Calculated properties

We ran r²SCAN on CaSiN2 in I-42d and found that its V/N is 12.0 Å^3/atom. As measured, CaSiN2 (Pbca) has a volume of 12.11 Å³/atom (150 K, diffraction).
When trigonal TaMoS3Te in P3m1 is calculated with HSE06+D3(BJ), the N(E) within ~0.2 eV of EF is 0.346 states/eV per atom, the isotropic shear modulus μ (Hill approximation) is 43.41 GPa, the Young's modulus (Voigt–Reuss–Hill average) is 107.9 GPa, the elastic stiffness constant C11 is 219.6 GPa, the elastic stiffness constant C12 is 55.33 GPa and the elastic stiffness constant C13 is 13.19 GPa.
When orthorhombic Zr2BC in Amm2 is calculated with GGA-PBEsol, the speed of sound (shear waves, polycrystal) is 4.398 km s⁻¹ and the Debye temperature from elastic wave velocities is 626.2 K.
We ran PET-MAD-S 1.6 (machine-learned potential) on fluorite-type BaCl2 and found that its κl,avg (300 K) is 3.236 W/(m·K) and its orientation-averaged phonon thermal conductivity at 300 K for isotopically pure material is 3.268 W/(m·K).